First-principles data

When FeCoNi2 (F-43m, #216) is calculated with DFT (PBEsol), the computed E_gap is 0.00 eV.
When γ''-iron mononitride ((001) in-plane biaxial strain of +1.5%) is calculated with DFT-LDA, the volume is 9.0 Å3/atom. In experiments on unstrained FeN (F-43m), the volume is 9.99 Å³/atom (diffraction).
We ran rev-vdW-DF2 on MnSnCl6 (R3) (+3% biaxial strain in the (0001) plane) and found that its volume is 26.5 Å3/atom.
When Cu2ZnCrO4 (C2221) is calculated with DFT (r2SCAN), the largest local spin magnetic moment μ_spin is 2.000 μ_B.
When Ga2PAs (P3m1, #156) is calculated with DFT-LDA, the computed E_gap is 0.84 eV. Experiment gives Ga2PAs (alloy, F-43m) a band gap of 2.0 eV (300 K).
When BaHg3 (Pm-3m) is calculated with PET-OMAD-S (machine-learned potential) (remark: without LO-TO splitting), the top zone-centre optical mode is 92 cm-1.
We ran DFT (r2SCAN) on NbNiGe2Si2 (C2) and found that its volume is 14.7 Å3/atom.
We ran PBE+D3(BJ) on PbHgTe2 (R3m, #160) and found that its formation energy is -0.04 eV/atom.
When TiSiC2 (P3m1) (on the lattice of HfSiC2) is calculated with DFT (PBE), the average distance from each atom to its closest neighbor is 2.022 angstrom and the average Ti-site bond length (4 nearest neighbors) is 2.092 angstrom.
We ran PBE+D3(BJ) on SbGaP2 (P3m1, #156) and found that its formation energy is 0.06 eV/atom.
When SnSi2O6 (C2) (on the lattice of GeSi2O6) is calculated with HSE03, the computed minimum direct energy gap is 5.164 eV.
When MgZnSe2 (R3m, #160) (P = 4.5 GPa) is calculated with DFT (PBEsol), the volume is 22.6 Å3/atom.
When KZn4PO3 (P-6m2, #187) is calculated with DFT (PBE), the average electron effective mass is 0.06 mₑ.
When CuBiBr2I2 (P2/m) (at 1.5 GPa) is calculated with PBE+D3(BJ) (remark: doubtful), the harmonic average of the effective mass of holes over crystal directions is 0.896 mₑ.
When In2WO6 (P42/mnm) (+1% biaxial strain in the (001) plane) is calculated with HSE06+D3(BJ)-ATM, the computed E_gap is 2.95 eV.
We ran B3LYP on CsKPtF6 (F-43m, #216) and found that its computed minimum direct energy gap is 5.114 eV.